Simulation summary

Crystal & Symmetry & Theory & Theoretical smallest direct gap [eV] & lab value \\
\hline
silver selenide & Cmcm & HSE & 1.453 & Ag2Se (P212121): band gap 0.15 eV \\
AgK$_{3}$Br$_{3}$I & Cm & RS-DDH & 5.540 & - \\